Simulation summary

Crystal & Space group & System & Functional & Remark & V/N [Å³ per atom] & experiment \\
\hline
SiO$_{2}$ & C2/c & -2.25% uniaxial strain along [100] & r²SCAN & - & 14.5 & unstrained SiO2 (P3221): volume = 12.58 Å³/atom (298 K, diffraction) \\
Au$_{2}$Mn & I4/mmm & -1.5% biaxial strain in the (001) plane & MACE-MPA-0 (machine-learned potential) & - & 17.0 & - \\
Ru2Al9 & P21/c & at 6 GPa & PET-OMat-S (machine-learned potential) & - & 15.6 & - \\
Au$_{2}$NiO$_{4}$ & I4$_{1}$/a & +0.5% biaxial strain in the (001) plane & MACE-MPA-0 (machine-learned potential) & doubtful: it relaxed to a cell whose proportions differ from the given one's by over 8% & 12.3 & - \\
NbSc$_{2}$SrO$_{6}$ & R32 & at 6 GPa & BLYP & - & 12.9 & - \\
TlCuPb$_{2}$O$_{5}$ & P4/mmm & - & MACE-MPA-0 (machine-learned potential) & - & 14.5 & - \\
SnCdO$_{3}$ & C2/m & - & MACE-MPA-0 (machine-learned potential) & - & 14.5 & - \\
WMo$_{3}$Se$_{8}$ & Pmm2 & -0.75% biaxial strain in the (010) plane & CHGNet 0.3.0+D3(BJ) (machine-learned potential) & - & 19.7 & - \\
FeCrB$_{8}$ & P2/m & - & PBEsol & - & 7.1 & - \\
TaC & R-3m & - & MACE-MPA-0 (machine-learned potential) & - & 13.7 & TaC (Fm-3m): volume = 11.04 Å³/atom (diffraction) \\
In2GaP2As & Imm2 & - & PBE & - & 25.5 & - \\
BaNa$_{4}$N$_{2}$ & I4$_{1}$/amd & at 6 GPa & PBE & - & 19.4 & - \\
ReO3-type WO$_{3}$ & - & -2.4% uniaxial strain along [111] & MACE-MPA-0 (machine-learned potential) & - & 14.3 & unstrained WO3 (P21/c): volume = 13.24 Å³/atom (diffraction) \\
heazlewoodite-type Ni$_{3}$Se$_{2}$ & - & -1% biaxial strain in the (0001) plane & CHGNet 0.3.0 (machine-learned potential) & - & 15.1 & unstrained Ni3Se2 (R32): volume = 15.22 Å³/atom (diffraction) \\
GaInSb$_{2}$ & R-3m & - & PBEsol & - & 25.3 & - \\
LaSm & R-3m & - & PET-OMat-S (machine-learned potential) & - & 35.4 & - \\
CdZnSn2O6 & R3 & - & PBEsol & - & 12.1 & - \\
NbZrPb$_{2}$O$_{6}$ & P4/mmm & at 4 GPa & PBEsol & - & 13.4 & - \\
AlBAs$_{2}$ & P-3m1 & - & vdW-DF & - & 20.5 & - \\
SiGe & Cm & - & MACE-MPA-0 (machine-learned potential) & - & 21.7 & - \\
TiZr$_{2}$Hf$_{3}$N$_{6}$ & C2/m & - & PET-OMAD-S (machine-learned potential) & - & 11.2 & - \\
TiMoSe4 & P-6m2 & -1% uniaxial strain along [0001] & LDA & - & 19.9 & - \\
tsumoite (BiTe) & - & - & PBE+D3(BJ) & - & 33.5 & volume = 33.94 Å³/atom (diffraction) \\
NaCl-type RbBr & - & +1.5% biaxial strain in the (110) plane & PBE & - & 44.0 & unstrained RbBr (Fm-3m): volume = 40.65 Å³/atom (diffraction) \\
GeSnO$_{4}$ & Pmmm & - & PBEsol & - & 10.9 & - \\
Hf$_{2}$BiNaO$_{6}$ & P4/mmm & at 20 GPa & r²SCAN & - & 12.3 & - \\
TaAlO$_{4}$ & C2/m & - & PET-OMAD-S (machine-learned potential) & - & 11.8 & volume = 11.73 Å³/atom (diffraction) \\
CsLi2CuO2 & I4/mmm & - & PBEsol & - & 14.1 & - \\
In$_{2}$GaAlO$_{6}$ & R3, rhombohedral & +4.5% biaxial strain in the (10-10) plane & r²SCAN & - & 11.4 & - \\
Sn$_{2}$Au$_{3}$Ni$_{3}$ & R-3m & - & PBEsol & - & 15.8 & - \\
AuAg2Cd & Fm-3m & - & MACE-MPA-0 (machine-learned potential) & - & 18.7 & - \\
W$_{4}$Se$_{5}$Te$_{3}$ & P3m1 & - & SevenNet-0+D3(BJ) (machine-learned potential) & - & 21.7 & - \\